Calculated properties

In<sub>2</sub>AlSb<sub>3</sub> in Imm2 by GGA-PBEsol → unit-cell parameter a 4.520 angstrom, unit cell dimension b 13.55 angstrom, c-axis lattice parameter 6.395 angstrom, crystal density 5.272 g/cm^3, mean NN distance 2.717 angstrom
HfSnSi<sub>2</sub>O<sub>8</sub> in I-4m2, -0.5% biaxial strain parallel to (001) by GGA-PBEsol → unit-cell parameter a 6.508 angstrom, c-axis lattice parameter 6.034 angstrom, crystal density 6.255 g/cm^3, mean NN distance 1.710 angstrom, minimum distance from Hf to its nearest neighbors 2.080 angstrom, maximum first-shell bond length around hafnium 2.247 angstrom
VNbCN in P4/mmm, +2.4% biaxial strain in the (001) plane by GGA-PBEsol → unit-cell parameter a 3.079 angstrom, c-axis lattice parameter 4.279 angstrom, crystal density 6.954 g/cm^3, mean NN distance 2.140 angstrom, minimum distance from V to its nearest neighbors 2.140 angstrom, maximum first-shell bond length around vanadium 2.177 angstrom
Nb4TaN5 in P-6m2, +1% uniaxial strain along [0001] by GGA-PBEsol → unit-cell parameter a 2.927 angstrom, c-axis lattice parameter 14.44 angstrom, crystal density 9.648 g/cm^3, mean NN distance 2.221 angstrom, minimum distance from N to its nearest neighbors 2.219 angstrom, maximum first-shell bond length around nitrogen 2.229 angstrom
HfWO<sub>4</sub> in Pc by GGA-PBEsol → unit-cell parameter a 5.005 angstrom, unit cell dimension b 5.011 angstrom, c-axis lattice parameter 5.284 angstrom, crystal density 10.94 g/cm^3, mean NN distance 2.039 angstrom, β angle of the conventional unit cell 102.5 degrees
Pt<sub>2</sub>SSe<sub>3</sub> in P3m1, [11-20] axis strained uniaxially by +2.4% by PBE+D3(BJ) → unit-cell parameter a 3.727 angstrom, c-axis lattice parameter 9.440 angstrom, crystal density 9.496 g/cm^3, mean NN distance 2.483 angstrom, minimum distance from Pt to its nearest neighbors 2.434 angstrom, maximum first-shell bond length around platinum 2.528 angstrom
PbTiO<sub>4</sub> in Cmmm, +1.2% biaxial strain parallel to (001) by DFT-LDA → unit-cell parameter a 6.820 angstrom, unit cell dimension b 6.843 angstrom, c-axis lattice parameter 3.104 angstrom, crystal density 7.315 g/cm^3, mean NN distance 1.990 angstrom, minimum distance from Ti to its nearest neighbors 1.956 angstrom
NbMo<sub>3</sub>S<sub>8</sub> in Pmm2, [001] axis strained uniaxially by +4.5% by r2SCAN+D3(BJ) → unit-cell parameter a 3.182 angstrom, unit cell dimension b 12.10 angstrom, c-axis lattice parameter 5.822 angstrom, crystal density 4.722 g/cm^3, mean NN distance 2.415 angstrom, minimum distance from Nb to its nearest neighbors 2.435 angstrom
Tl<sub>3</sub>VF<sub>8</sub> in Cmcm by PBE+U → unit-cell parameter a 8.367 angstrom, unit cell dimension b 17.41 angstrom, c-axis lattice parameter 7.112 angstrom
Ag<sub>3</sub>AsSe<sub>3</sub> in R3c by r²SCAN → unit-cell parameter a 11.37 angstrom, c-axis lattice parameter 8.965 angstrom, crystal density 6.306 g/cm^3, mean NN distance 2.486 angstrom, minimum distance from Ag to its nearest neighbors 2.556 angstrom, maximum first-shell bond length around silver 2.842 angstrom; vs observed: a = 11.299, c = 8.759 Å (diffraction)
Mn<sub>4</sub>Si<sub>3</sub>Sb<sub>5</sub> in P-4m2 by GGA-PBE → unit-cell parameter a 3.739 angstrom, c-axis lattice parameter 15.21 angstrom
TiVAs<sub>4</sub> in Pnnm by GGA-PBE → unit-cell parameter a 8.801 angstrom, unit cell dimension b 13.39 angstrom, c-axis lattice parameter 3.419 angstrom
Ba<sub>2</sub>PbTiO<sub>6</sub> in Pmm2, [100] axis strained uniaxially by -2.4% by r²SCAN → unit-cell parameter a 4.054 angstrom, unit cell dimension b 8.273 angstrom, c-axis lattice parameter 4.273 angstrom, crystal density 7.251 g/cm^3, mean NN distance 2.141 angstrom, minimum distance from Pb to its nearest neighbors 2.028 angstrom
Fe<sub>3</sub>Pt<sub>4</sub>Ni<sub>5</sub> in Amm2 by GGA-PBEsol → unit-cell parameter a 3.667 angstrom, unit cell dimension b 15.59 angstrom, c-axis lattice parameter 5.199 angstrom, crystal density 13.87 g/cm^3, mean NN distance 2.515 angstrom, minimum distance from Ni to its nearest neighbors 2.434 angstrom
Sb<sub>8</sub>Se<sub>3</sub>Te in P3m1, -2.4% biaxial strain parallel to (0001) by r²SCAN → unit-cell parameter a 4.061 angstrom, c-axis lattice parameter 24.75 angstrom, crystal density 6.287 g/cm^3, mean NN distance 2.878 angstrom, minimum distance from Te to its nearest neighbors 2.997 angstrom, maximum first-shell bond length around tellurium 3.791 angstrom
B<sub>6</sub>N<sub>5</sub>P in P-62m, 6 GPa by rev-vdW-DF2 → unit-cell parameter a 4.543 angstrom, c-axis lattice parameter 5.981 angstrom, crystal density 2.576 g/cm^3, mean NN distance 1.488 angstrom, minimum distance from N to its nearest neighbors 1.415 angstrom, maximum first-shell bond length around nitrogen 1.518 angstrom
GeSi<sub>3</sub> in Pmm2, 4 GPa by GGA-PBEsol → unit-cell parameter a 3.838 angstrom, unit cell dimension b 11.51 angstrom, c-axis lattice parameter 5.410 angstrom, crystal density 3.269 g/cm^3, mean NN distance 2.334 angstrom, minimum distance from Si to its nearest neighbors 2.320 angstrom
Pt<sub>5</sub>Ni<sub>3</sub>Ge<sub>2</sub>Si<sub>6</sub> in Pm, [100] axis strained uniaxially by -1.2% by GGA-PBE → unit-cell parameter a 5.476 angstrom, unit cell dimension b 3.560 angstrom, c-axis lattice parameter 11.91 angstrom, crystal density 10.48 g/cm^3, mean NN distance 2.384 angstrom, minimum distance from Pt to its nearest neighbors 2.395 angstrom
CdSnS<sub>3</sub> in R3m, [1-100] axis strained uniaxially by +1.5% by PBE+D3(BJ) → unit-cell parameter a 3.881 angstrom, c-axis lattice parameter 25.18 angstrom, crystal density 5.018 g/cm^3, mean NN distance 2.562 angstrom, minimum distance from S to its nearest neighbors 2.455 angstrom, maximum first-shell bond length around sulfur 3.216 angstrom
VHfZrNbO8 in I-4, at a pressure of 6 GPa by r²SCAN → unit-cell parameter a 4.958 angstrom, c-axis lattice parameter 10.23 angstrom, crystal density 7.152 g/cm^3, mean NN distance 1.948 angstrom, minimum distance from O to its nearest neighbors 1.888 angstrom, maximum first-shell bond length around oxygen 2.247 angstrom
Ba<sub>2</sub>SrCaTi<sub>4</sub>O<sub>12</sub> in I4/mmm by GGA-PBEsol → unit-cell parameter a 7.867 angstrom, c-axis lattice parameter 7.834 angstrom, crystal density 5.382 g/cm^3, mean NN distance 2.120 angstrom, minimum distance from Ca to its nearest neighbors 2.712 angstrom, maximum first-shell bond length around calcium 2.836 angstrom
InGa<sub>2</sub>AlO<sub>6</sub> in Cm, +1% biaxial strain parallel to (001) by GGA-PBEsol → unit-cell parameter a 12.63 angstrom, unit cell dimension b 3.143 angstrom, c-axis lattice parameter 5.840 angstrom, crystal density 5.538 g/cm^3, mean NN distance 1.861 angstrom, minimum distance from In to its nearest neighbors 2.091 angstrom
MgCoCrO4 in Pnma by PBE+U → unit-cell parameter a 8.716 angstrom, unit cell dimension b 2.878 angstrom, c-axis lattice parameter 10.35 angstrom
GeMgO6SnZn in R3, at a pressure of 2 GPa by GGA-PBEsol → unit-cell parameter a 5.137 angstrom, c-axis lattice parameter 13.81 angstrom, crystal density 5.951 g/cm^3, mean NN distance 1.948 angstrom, minimum distance from Mg to its nearest neighbors 2.053 angstrom, maximum first-shell bond length around magnesium 2.138 angstrom